Calculations on Pb₂SnZnS₄ (#6) with MACE-MPA-0 (machine-learned potential) (remark: doubtful: it relaxed to a cell whose proportions differ from the given one's by over 8%) yield an atomic volume of 29 A^3/atom.

With HSE06 hybrid DFT, we obtain for Sn₇C (#25) (+0.75% uniaxial strain along [001]) a DOS near EF (about ±0.2 eV) of 0.093 states/eV per atom, an energy relative to the unstrained structure of 0.314 meV/atom and an axial stress under uniaxial loading (tensile positive) of 0.455 GPa.

With DFT (PBEsol), we obtain for Ba4As2HBr (R-3m) a computed band-gap energy of 1.2 eV.

Calculations on TaW₂Nb₂ (#139) with r2SCAN meta-GGA yield a mass per unit volume of 14.33 g cm⁻³, an average nearest-neighbour interatomic distance of 2.782 Å, a unit cell dimension a of 3.237 Å, a lattice parameter c of 16.25 Å and an avg. NN distance at the Nb site (8 neighbors) of 2.823 Å.

Calculations on Hf3WSe5Te3 (P3m1) with r²SCAN+rVV10 yield a DOS near EF (about ±0.4 eV) of 0.283 states/eV per atom.

With HSE06 hybrid DFT, we obtain for LaTlSe2 (R-3m) a lowest zone-center optical phonon frequency (negative if imaginary) of 38.87 cm^-1.

Calculations on K2NaLiCu4Se4 (C2/m) with MACE-MPA-0 (machine-learned potential) yield a bulk modulus B0 of 32 GPa.

With r2SCAN meta-GGA, we obtain for Li₂PtO₃ (#12) (+2.25% uniaxial strain along [100]) a lowest zone-center optical phonon frequency (negative if imaginary) of 113.0 cm^-1, an average high-frequency dielectric constant of 5.072 and a mean long-wavelength refractive index of 2.252.

With HSE06 hybrid DFT, we obtain for BaNiGe (#129) (remark: doubtful: it includes the strain energy of another functional's geometry) a formation enthalpy of -0.5 eV per atom.

Calculations on YAlO₂S (#99) (on the lattice of BiAlO2S) with MACE-MPA-0 (machine-learned potential) yield a lowest zone-center optical phonon frequency (negative if imaginary) of 189.3 cm^-1.

Calculations on InAl₂PAs₂ (#119) (-3% uniaxial strain along [110]) with PET-MAD-S 1.6 (machine-learned potential) yield an atomic volume of 24 A^3/atom.

With PBEsol+D3(BJ), we obtain for BeCd₂Te₃ (#156) (+1.2% biaxial strain in the (0001) plane) an energy relative to the unstrained structure of 1.867 meV/atom and an average of the two in-plane principal stresses (tension taken as positive) of 0.932 GPa.

Calculations on MgAg3B (P63/mmc) (on the lattice of MgRh3B) with TASK yield a DOS near EF (about ±0.2 eV) of 0.184 states/eV per atom.

With r2SCAN meta-GGA, we obtain for Cs₂GeF₂Cl₄ (#139) (+3% biaxial strain in the (001) plane) (remark: without LO-TO splitting) a highest optical phonon frequency at Γ of 610 cm^-1.

With HISS, we obtain for Sc₃InAl₂N₆ (#156) a computed minimum direct energy gap of 3.105 eV.

With DFT (PBEsol), we obtain for Be₂Sn₂P₃Sb (#5) an atomic volume of 21 A^3/atom.

With HSE06 hybrid DFT, we obtain for HfTi₄Mn (#12) (-3.6% biaxial strain in the (001) plane) an atomic volume of 16 A^3/atom.

Calculations on SrCaLa2Rh (P4/mmm) with optB86b-vdW (remark: doubtful: it includes the strain energy of another functional's geometry) yield a formation enthalpy of -0.3 eV per atom.

Calculations on MoSbAs (Cmc21) with r2SCAN meta-GGA (remark: without LO-TO splitting) yield a highest optical phonon frequency at Γ of 252 cm^-1.

With HSE12s, we obtain for Mn₂CoZn (#99) (at 2.5 GPa) a DOS near EF (about ±0.2 eV) of 0.261 states/eV per atom, a spin polarization P close to the Fermi level of -16.40 % and a maximum local spin moment of 4.591 μ_B.

Calculations on CsMg4Bi3 (P4/mmm) with r2SCAN meta-GGA (remark: doubtful) yield an average high-frequency dielectric constant of 8.964 and a mean long-wavelength refractive index of 2.994.

With HSE06 hybrid DFT, we obtain for ScZrRhCu (#216) a DOS near EF (about ±0.2 eV) of 0.570 states/eV per atom, an average electron speed at the Fermi level of 4.905 10⁵ m/s, a G_VRH of 44.01 GPa, an isotropic Young's modulus in the Voigt–Reuss–Hill (VRH) scheme of 119.1 GPa, a C11 of 189.4 GPa and a C12 of 108.3 GPa.

With DFT (PBEsol), we obtain for CaAgGa₂Ge (#107) a basal-plane ρλ of 14.65 10⁻¹⁶ Ω m², a ρλ product along [001] of 84.12 10⁻¹⁶ Ω m² and a Poisson's ratio (Voigt–Reuss–Hill average) of 0.342.

With DFT (PBEsol), we obtain for scheelite-type BaMoO4 (I41/a) (+1.5% biaxial strain in the (001) plane, other dimensions held) a computed minimum direct energy gap of 4.028 eV. Experiment gives unstrained BaMoO4 (scheelite, I41/a) an optical gap of 4.3 eV (powder, solid-state synthesis at 900 C, crystallite size 154 nm, UV-Vis absorption).

Calculations on VNi₂ (#63) with MACE-MPA-0 (machine-learned potential) yield a lowest zone-center optical phonon frequency (negative if imaginary) of 131.0 cm^-1.

Calculations on FeRuSi₂ (#123) with r2SCAN meta-GGA yield a G_VRH of 115.2 GPa, an isotropic Young's modulus in the Voigt–Reuss–Hill (VRH) scheme of 302.1 GPa, a maximum zone-centre phonon frequency ω_max of the modelled cell of 405.8 cm^-1, a ΔE_mix vs. Pm-3m FeSi and Pm-3m RuSi of 74.65 meV/atom, a Poisson's ratio (Voigt–Reuss–Hill average) of 0.311 and a longitudinal wave speed cL in a polycrystal of 7.372 km/s.

With HSE06 hybrid DFT, we obtain for InGa₅BAs₇ (#160) (-1.5% uniaxial strain along [0001]) an atomic volume of 22 A^3/atom.

With r2SCAN meta-GGA, we obtain for Sr2LaCu (P4mm) an ab-plane electron-phonon resistivity at room temperature of 129.3 micro-ohm cm, a 300 K lattice-scattering resistivity along c of 111.4 micro-ohm cm, an EPC constant λ of 0.771 and a conduction-electron mean free path at room temperature of 2.083 nm.

With r2SCAN meta-GGA, we obtain for AgGaSe₂ (#84) (remark: without LO-TO splitting) a highest optical phonon frequency at Γ of 287 cm^-1. Experimentally, AgGaSe2 (I-42d) has a highest zone-centre phonon of 252 cm⁻¹ (by infrared spectroscopy).

Calculations on TiAuIn (#216) (+3% biaxial strain in the (001) plane) with PET-OMAD-S+D3(BJ) (machine-learned potential) yield an energy relative to the unstrained structure of 18.00 meV/atom and an average of the two in-plane principal stresses (tension taken as positive) of 4.601 GPa.

With r2SCAN meta-GGA, we obtain for In3Ga2As4Sb (R3m) (+2% biaxial strain in the (0001) plane) (remark: without LO-TO splitting) a highest optical phonon frequency at Γ of 247 cm^-1.

Calculations on Cd₃HgZn₂Te₆ (#156) with r2SCAN meta-GGA yield an atomic volume of 33 A^3/atom.